DFT results

Sc2PdCu2 (space group I4/mmm, No. 139) by DFT-PBEsol => V/N 15.7 Å³/atom
AgPd2Zn (space group Fm-3m) by DFT-HSE06 => V/N 15.3 Å³/atom
RuTi2O6 (space group P312), +0.75% biaxial strain in the (0001) plane by DFT-r2SCAN => V/N 10.4 Å³/atom
Ca2Ta2O7 (space group Fd-3m) by PET-OMAD-S (machine-learned potential) => V/N 12.8 Å³/atom [observed: volume = 12.67 Å³/atom (diffraction)]